Computed values

Compound; Space group; System; Method; Result; experiment
Sr3Fe4O8Cl2; C2/m; -; r2SCAN; magnetic moment 0.00 μB/atom; -
orthorhombic Yb2Pt; Fddd; -; PBE; magnetic moment 0.00 μB/atom; -
BaCaRhH5; P4/nmm; -; r2SCAN; "density 4.25 g/cm³; energy above competing phases 15 meV/atom; cohesive energy 3.30 eV/atom"; -
W3O8; Cmmm; -; r2SCAN; bulk modulus 293 GPa; -
triclinic BaBeGe2Te6; P1; -; HSEsol; computed band gap 1.21 eV; -
tetragonal Nb5Pd4P4; I4/m; -; r2SCAN; magnetic moment 0.00 μB/atom; -
tetragonal Si3O4Br2Cl2; I-4; -; r2SCAN; "density 2.10 g/cm³; energy above competing phases 14 meV/atom; cohesive energy 4.95 eV/atom"; -
monoclinic In(OH)F2; Cc; -; r2SCAN+rVV10; formation energy -2.19 eV/atom; -
orthorhombic BaNiP2; Cmcm; -; r2SCAN; "density 4.32 g/cm³; energy above competing phases 17 meV/atom; cohesive energy 4.29 eV/atom"; -
pyrite-type RhS2; -; -; PBE; "density 5.83 g/cm³; energy above competing phases 72 meV/atom; cohesive energy 4.33 eV/atom; states at Fermi level 0.74 per eV per atom"; -
orthorhombic Na3Li5F8; F222; temperature: 800; PET-MAD, by classical dynamics at 300 K; linear thermal expansion at 300 K in dynamics under a universal potential 43.3 10⁻⁶/K; -
rhombohedral Mn2TiO4; R3m; -; r2SCAN+U; computed least direct gap 1.69 eV; -
monoclinic MnBO3; P21/c; -; r2SCAN+U; "density 4.15 g/cm³; energy above competing phases 9 meV/atom"; -
trigonal Ba2Ga3GeH3; P3m1; -; r2SCAN; "density 5.34 g/cm³; energy above competing phases 9 meV/atom; states at Fermi level 0.02 per eV per atom"; -
trigonal KInBr3; P-3; -; r2SCAN+rVV10; formation energy -1.38 eV/atom; -
trigonal TlC6F; P3m1; -; r2SCAN+rVV10; magnetic moment 0.00 μB/atom; -
tetragonal Mn2Fe2Rh4B; P4/mmm; -; r2SCAN; "largest atomic moment 3.77 μB; magnetisation 1.59 T; size of the spin polarisation at Fermi level 7 %; lead of parallel spins over the best other order 29 meV per magnetic atom"; -
α-CuAlCl4; -; -; r2SCAN; formation energy -1.40 eV/atom; -
tetragonal Tl2MgSnTe4; I-42m; -; HSEsol; computed band gap 0.80 eV; -
orthorhombic CeRuZn; Pnma; -; r2SCAN; formation energy -0.42 eV/atom; -
Ba5Au4P5; R-3m; no spin; PBE; volume 27.5 Å³/atom; -
AcPaO4; C2/c; no spin; r2SCAN; computed least direct gap 3.45 eV; -
rhombohedral SnP2S6; R3; -; HSE06; computed band gap 2.02 eV; band gap 2.3 eV (layered rhombohedral R3, single crystal, UV-Vis-NIR transmission)
orthorhombic UMnAl; Imma; -; r2SCAN; computed band gap 0.00 eV; -
rhombohedral K2Na8O5; R-3m; -; HSE06; computed band gap 2.60 eV; -
herzenbergite (SnS); -; -; r2SCAN; "density 4.90 g/cm³; energy above competing phases -79 meV/atom; cohesive energy 3.60 eV/atom"; density 5.08 g/cm³ (288 to 298 K), cohesive energy 3.53 eV per atom (heats of formation)
rhombohedral Sc3UZrS5; R3m; -; r2SCAN+rVV10; volume 18.3 Å³/atom; -
Mg(BF4)I; P3; -; r2SCAN; magnetic moment 0.00 μB/atom; -
triclinic HfMoO4(SeO3); P1; -; r2SCAN+D4; "hole mass in the heaviest direction 13.93 mₑ; density-of-states mass of the holes 6.37 mₑ; holes' distance to the next band at their edge 0.28 eV; holes' least distance to the next band, among the states near their edge 0.18 eV"; -
orthorhombic K2Cu2TiSe4; P222; -; r2SCAN; volume 24.4 Å³/atom; -
tetragonal CrZnAl2; I4/mmm; spin-paired calculation; r2SCAN; volume 13.5 Å³/atom; -
elpasolite Cs2KCeF6; -; -; r2SCAN; "shear modulus 15 GPa; Young's modulus 38 GPa"; -